Computed values

| Compound | Space group | Case | Functional | V/N [Å³ per atom] | expt. |
|---|---|---|---|---|---|
| (C₂H₆O)(Cl₂) | P2/c | - | r2SCAN+D4 | 12.0 | - |
| Ta | Im3̄m | - | r2SCAN+rVV10 | 17.9 | volume = 18.06 Å³/atom (diffraction) |
| Os₃LaB₂ | P6/mmm | NSP calculation | r²SCAN | 13.8 | - |
| Na2FeCuAs2 | P-4m2 | - | r²SCAN | 18.8 | - |
| K₂SbF₅ | Cmcm | - | r²SCAN | 16.9 | volume = 17.31 Å³/atom (diffraction) |
| Ni₆MnGe | Fm3̄m | - | r²SCAN | 11.1 | - |
| EuCaSrO₃ | C2/c | - | r²SCAN | 15.8 | - |
| ZnLiRbBr₄ | I4̄ | - | r²SCAN | 33.2 | - |